Crystal & Symmetry & Case & Theory & Remark & Mean atomic volume [A^3/atom] & observed \\
\hline
In$_{2}$P$_{2}$Sr & R-3m & - & PBEsol+D3(BJ) & - & 25.2 & In2P2Sr (P63/mmc): volume = 25.86 Å³/atom (90 K, diffraction) \\
Al$_{4}$BaPd$_{2}$Sr & Amm2 & - & DFT (PBEsol) & - & 22.8 & - \\
AgBa$_{2}$Sr & P4/mmm & - & WC & - & 43.5 & - \\
AgO$_{2}$Y & P6$_{3}$/mmc & at 4 gigapascals & CHGNet 0.3.0 (machine-learned potential) & - & 16.4 & - \\
Mg2Cd2Hg2TeS5 & C2 & +3% uniaxial strain along [010] & MACE-MPA-0 (machine-learned potential) & - & 27.4 & - \\
Hf$_{3}$SSe$_{7}$Ti & P3m1 & - & r2SCAN+D3(BJ) & - & 24.1 & - \\
D019 Co$_{3}$W & P6$_{3}$/mmc & -1% axial strain in the [0001] direction & HSE06 hybrid DFT & doubtful & 11.5 & unstrained Co3W (P63/mmc): volume = 11.69 Å³/atom (diffraction) \\
CClO$_{2}$Pb & C2/m & - & MACE-MPA-0 (machine-learned potential) & - & 17.8 & - \\